First-principles data

r2SCAN meta-GGA run on tetragonal AsIr2LaSi (space group I4mm, #107) finished: V/N = 18 A^3/atom
PET-MAD-S 1.6 (machine-learned potential) run on Mo3W3Ge2 (space group R-3), 2 + 2 superlattice finished: V/N = 15 A^3/atom
SevenNet-l3i5 (machine-learned potential) run on HfFe4Zn (space group F-43m) finished: V/N = 13 A^3/atom
r2SCAN meta-GGA run on cubic Ni4TaZn (space group F-43m, #216) finished: V/N = 12 A^3/atom
rVV10 run on FeCoPt6 (space group Fm-3m), 1 + 1 superlattice finished: V/N = 15 A^3/atom
HSE12s run on monoclinic BGaMn (space group C2/m, #12) finished: V/N = 10 A^3/atom
DFT-LDA run on orthorhombic CdCsLaS3 (space group Cmcm, #63) finished: V/N = 29 A^3/atom
PET-OMat-S (machine-learned potential) run on tetragonal AuCuLaSn2 (space group P4/nmm, #129) finished: V/N = 23 A^3/atom
DFT (PBEsol) run on tetragonal Al2Cu4NbTi (space group P4/mmm, #123), (2,2) superlattice finished: V/N = 14 A^3/atom
r2SCAN+rVV10 run on tetragonal CrHf2Zn (space group P4/mmm, #123) finished: V/N = 17 A^3/atom
HISS run on Nb3Ta2Mo2 (space group R-3m) finished: V/N = 17 A^3/atom
rVV10 run on hexagonal niobium disulfide (NbS2) (space group P63/mmc, #194) finished: V/N = 20 A^3/atom
MACE-MPA-0 (machine-learned potential) run on hexagonal C2MoTa (space group P-6m2, #187), (1,1) superlattice finished: V/N = 11 A^3/atom
r2SCAN meta-GGA run on trigonal Ge2Ir3 (space group P-3m1, #164) finished: V/N = 15 A^3/atom
r2SCAN+D3(BJ) run on 1T-ZrTe2 (space group P-3m1) finished: V/N = 31 A^3/atom
PET-OMAD-S (machine-learned potential) run on Sc2C (space group P-3m1) finished: V/N = 18 A^3/atom
DFT (PBEsol) run on Nb2SnSiAs2 (space group P21/m), 2 + 2 superlattice finished: V/N = 18 A^3/atom
r2SCAN meta-GGA run on LaPtGe2 (space group Cmcm) finished: V/N = 21 A^3/atom
DFT (PBEsol) run on tetragonal vanadium digermanide (VGe2) (space group I4/mmm, #139) finished: V/N = 14 A^3/atom
PET-OMat-S (machine-learned potential) run on rhombohedral Cr3Mo3Si2 (space group R-3, #148), (2,2) superlattice finished: V/N = 13 A^3/atom
PET-OMat-S (machine-learned potential) run on titanium dioxide-II finished: V/N = 11 A^3/atom [measured: TiO2 (P42/mnm): volume 10.41 Å³/atom (diffraction)]
DFT (PBEsol) run on monoclinic AsSbSe2U2 (space group P21/m, #11), (2,2) superlattice finished: V/N = 22 A^3/atom
r2SCAN+D3(BJ) run on rhombohedral GaSbSe2Te (space group R3m, #160) finished: V/N = 28 A^3/atom
r2SCAN meta-GGA run on tetragonal BO4W (space group I-4, #82) finished: V/N = 16 A^3/atom
DFT (PBEsol) run on tetragonal As2AuBa4Cu (space group P4/mmm, #123), (1,1) superlattice finished: V/N = 30 A^3/atom
DFT (PBEsol) run on tetragonal C2NbV (space group P4/mmm, #123), (1,1) superlattice finished: V/N = 10 A^3/atom
DFT (PBEsol) run on tetragonal Fe2MnNiPt2 (space group P4mm, #99) (remark: not the ground state) finished: V/N = 13 A^3/atom
TPSS run on L10 IrV (space group P4/mmm, #123) finished: V/N = 14 A^3/atom [measured: volume 13.79 Å³/atom (diffraction)]
DFT (PBEsol) run on W8CoNi (space group P4/n), 2 + 2 superlattice finished: V/N = 15 A^3/atom
DFT (PBEsol) run on orthorhombic Hf2MnNi2 (space group Immm, #71) finished: V/N = 15 A^3/atom
r2SCAN meta-GGA run on orthorhombic Pt2W (space group Immm, #71) finished: V/N = 15 A^3/atom
r2SCAN meta-GGA run on hexagonal InScTe2 (space group P-6m2, #187), (2,2) superlattice finished: V/N = 32 A^3/atom